Computed values

At the DFT (PBEsol) level, MgPbSeS (I4_1md, no. 109) shows an E_f of -0.87 eV/atom.

According to hybrid DFT (HSE06), Ir2ZnGa (Fm-3m, no. 225) has an atomic volume of 13.6 Å³/atom.

According to DFT (r2SCAN), Sr4Zn (I4/mmm) (remark: without LO-TO splitting) has a highest-frequency Γ mode without LO–TO splitting of 113 1/cm.

At the ωB97X level, TlSeS (P2_1/c, no. 14) shows a computed bandgap of 5.68 eV.

According to DFT (r2SCAN), ordered In0.25Ga0.75N (R3m, no. 160) (remark: doubtful) has a lattice contribution to the c-axis thermal conductivity at room temperature of 42.03 W/mK. Measurements on In0.25Ga0.75N (alloy, P63mc) find a thermal conductivity of 2.8 W/(m K) (film, 608 nm, 295 K, time-domain thermoreflectance).

According to optPBE-vdW, CuRh3 (I4/mmm, no. 139) (at the lattice parameters of IrRh3) has a mean density of states in a window of roughly ±0.2 eV centred on EF of 1.326 states/eV per atom and an average band velocity magnitude at EF of 2.883 10⁵ m/s.

At the DFT (PBEsol) level, Al3BSbAs3 (Amm2, no. 38) (remark: doubtful) shows an electron band mass of 0.19 m0.

According to WC, Ba2SrCaO8 (Immm, no. 71) (remark: doubtful) has a hole eff. mass (directional harmonic avg.) of 2.653 m0.

According to HISS, V3GaO6 (R3, no. 146) has a total magnetic moment per atom of 0.60 μ_B/atom.

According to DFT (r2SCAN), CuZn3Te4 (P-43m, no. 215) has a mean density of states in a window of roughly ±0.4 eV centred on EF of 0.445 states/eV per atom, a modulus of rigidity (Hill average) of 17.27 GPa, a VRH-averaged elastic modulus E of 46.63 GPa, a highest zone-center phonon frequency of the computed cell of 181.4 1/cm, a ν (Hill average) of 0.350 and an aggregate compressional wave velocity VP of 3.590 km/s.

According to DFT (r2SCAN), Ag6InSn (P-6m2, no. 187) has a mean density of states in a window of roughly ±0.2 eV centred on EF of 0.289 states/eV per atom.

According to HSE12, Hg3MgSe2Te2 (R3m) has a computed bandgap of 0.33 eV.

According to optB88-vdW, Cu2GeTe3 (Imm2) (remark: doubtful: it includes the strain energy of another functional's geometry) has an E_f of -0.07 eV/atom. Experiment gives Cu2GeTe3 (phase not stated) a formation enthalpy of -92 kJ/mol (298 K, EMF).

According to DFT-LDA, Ge9C (R3m, no. 160) (-1.6% strain applied along the [0001] axis) has a mean density of states in a window of roughly ±0.2 eV centred on EF of 0.075 states/eV per atom.

According to PBEsol+DMFT, V3Re (Fm-3m, no. 225) has a computed bandgap of 0.00 eV. Experiment gives V3Re (A15, Pm-3n) a band gap of 0 eV (a metal, no gap).

At the AK13 level, RbCN (Pmmn, no. 59) shows a computed minimum direct band gap of 6.855 eV.

At the DFT (PBEsol) level, RbLiTa2O6 (Pmm2, no. 25) shows a static k value of 51.4.

According to WC, Ta4W2Mo3 (P-3m1, no. 164) has a mean density of states in a window of roughly ±0.2 eV centred on EF of 0.587 states/eV per atom.

According to hybrid DFT (HSE06), cubic perovskite RbMgCl3 (ε_biax = +0.5% in the (110) plane) has a lowest zone-center optical phonon frequency (negative if imaginary) of 64.78 1/cm.

At the HISS level, CuGa2AsS2 (I-4m2, no. 119) shows a computed minimum direct band gap of 1.704 eV and a hole eff. mass (directional harmonic avg.) of 0.335 m0.

According to DFT (PBEsol), CdBe6S7 (R3m, no. 160) has an E_f of -0.98 eV/atom.

According to DFT (r2SCAN), TaMoGe2Si2 (Amm2, no. 38) (remark: without LO-TO splitting) has a highest-frequency Γ mode without LO–TO splitting of 348 1/cm.

At the vdW-DF2 level, MoMn2Al (Fm-3m, no. 225) shows an atomic volume of 13.4 Å³/atom.

At the PET-MAD-S 1.6 (machine-learned potential) level, InGaScP3 (P6_3mc, no. 186) shows a stiffness matrix element C44 of 7.59 GPa, a ν (Hill average) of 0.380, an aggregate compressional wave velocity VP of 5.041 km/s, a polycrystalline transverse sound velocity of 2.221 km/s and a Debye characteristic temperature from elastic data of 258.5 K.

According to DFT (PBEsol), rhombohedral Ca3SiO5 (ε_biax = -2.4% in the (10-10) plane) has a unit-cell edge length c of 24.46 Å, a D_calc of 3.223 g/cm^3, an average nearest-neighbor distance of 1.930 Å, a shortest Ca–X distance (X in the first shell) of 2.267 Å, a maximum first-shell bond length around calcium of 2.495 Å and a strain perpendicular to the (10-10) plane of 1.846 %. Experimentally, unstrained Ca3SiO5 (R, R3m) has a = 7.057, c = 24.974 Å (single crystal, stabilized with Sr, single-crystal X-ray diffraction). Experimentally, unstrained Ca3SiO5 (hexagonal, R3m) has a density of 3.224 g/cm³.

At the vdW-DF3-opt1 level, nine-layer rhombohedral BaRuO3 shows a computed bandgap of 0.00 eV.

According to DFT (PBEsol), Ag2SbTe (P-6m2, no. 187) has an E_f of 0.04 eV/atom.

According to r2SCAN+D3(BJ), Cu2TiCl6 (R3, no. 146) (at the lattice parameters of Cu2SnCl6) (remark: without LO-TO splitting) has a highest-frequency Γ mode without LO–TO splitting of 325 1/cm.

According to DFT (r2SCAN), Co2C (Pnnm) (-2.4% uniaxial strain along [100]) has an atomic volume of 8.8 Å³/atom. Experiment gives unstrained Co2C (Pnnm) a volume of 9.38 Å³/atom (diffraction).

At the r2SCAN+SOC level, CsRb3Pt2H4 (Amm2) shows an electron band mass of 0.39 m0.

At the LAK level, ordered Ge0.25Si0.75 (P3m1, no. 156) (ε_biax = +2.4% in the (0001) plane) shows a strain energy of 16.67 meV atom⁻¹ and an average in-plane stress (tensile positive) of 5.055 GPa.

According to r2SCAN+SOC, Zr3In3Al2 (P-62m, no. 189) has a mean density of states in a window of roughly ±0.2 eV centred on EF of 0.559 states/eV per atom.